Calculated properties

Within r²SCAN+D3(BJ), Heusler AlNbRu2 is found to have a theoretical band gap of 0.0 eV.

BiMg2PRb2 in #99 was studied in DFT-HSE06, where its theoretical band gap equals 1.2 eV.

Within DFT-HSE06, Cd2PbS2Se2 in #42 is found to have a theoretical band gap of 1.4 eV.

Within DFT-PBEsol, MgZn3S3Se in Amm2 (-2% biaxial strain in the (001) plane) is found to have a theoretical band gap of 1.8 eV.

Al2CuNi3Ti2 in #115 was studied in DFT-HSE06, where its theoretical band gap equals 0.0 eV.

rock salt hafnium(IV) carbide in #225 (+1% uniaxial strain along [110]) was studied in DFT-HSE06, where its theoretical band gap equals 0.0 eV.

MgBeGeSiAs4 in I-4 was studied in DFT-HSE06, where its theoretical band gap equals 1.5 eV.

Ca2LaCu in P4mm was studied in DFT-HSE06, where its theoretical band gap equals 0.0 eV.

Within DFT-PBEsol, Cu2MoNi in #123 (on the lattice of MoRu2Ni) is found to have a theoretical band gap of 0.0 eV.

Within DFT-HSE06, LuNi2Si2 in #139 (-1% uniaxial strain along [100]) is found to have a theoretical band gap of 0.0 eV.

Within DFT-HSE06, hexagonal dilithium peroxide (+0.8% biaxial strain in the (10-10) plane) is found to have a theoretical band gap of 4.2 eV. Measurements on unstrained LiO (P63/mmc) find an optical gap of 3.0 eV (powder, 295 K, UV/Vis diffuse reflectance).

B2NbO6Rb in #148 was studied in DFT-HSE06, where its theoretical band gap equals 3.8 eV.

FeGe3Se2Te2 in #8 was studied in DFT-HSE06 (remark: not the ground state; doubtful: it relaxed to a cell whose proportions differ from the given one's by over 8%), where its theoretical band gap equals 0.8 eV.

Within HSE06+D3(BJ), cinnabar (mercury(II) sulfide) in #154 is found to have a theoretical band gap of 2.3 eV. As measured, it has a band gap of 2.0 eV.

Within M08-SO, Y2O2IBr in C2/m is found to have a theoretical band gap of 5.1 eV.

CuCd2GaSe4 in I-4 (on the lattice of CuCd2GaS4) was studied in HSE12s, where its theoretical band gap equals 1.9 eV.

Within DFT-HSE06, Al2GaN3 in #71 (+0.75% biaxial strain in the (010) plane) is found to have a theoretical band gap of 4.1 eV. When Al2GaN3 (alloy, P63mc) is measured, the band gap is 4.87 eV (film, optical transmittance and reflectance).

Within r²SCAN-L, NTaV in #157 is found to have a theoretical band gap of 0.0 eV.

Al3As5B2 in #119 was studied in DFT (LDA), where its theoretical band gap equals 0.5 eV.

TaTiW8 in #2 was studied in DFT-HSE06, where its theoretical band gap equals 0.0 eV.

ordered Ta2.5Nb0.5Ru in #139 was studied in HISS, where its theoretical band gap equals 0.0 eV.

ordered Ga0.25In0.75As in #10 (at 1.5 GPa) was studied in DFT-HSE06, where its theoretical band gap equals 0.0 eV. In experiments on Ga0.25In0.75As (alloy, F-43m) at ambient pressure, the band gap is 0.57 eV (13 K, photoluminescence).

gallium orthoniobate (GaNbO4) in #216 (+1.5% uniaxial strain along [110]) was studied in DFT-HSE06, where its theoretical band gap equals 6.5 eV.

CrMoTi in #74 was studied in DFT-HSE06, where its theoretical band gap equals 0.0 eV.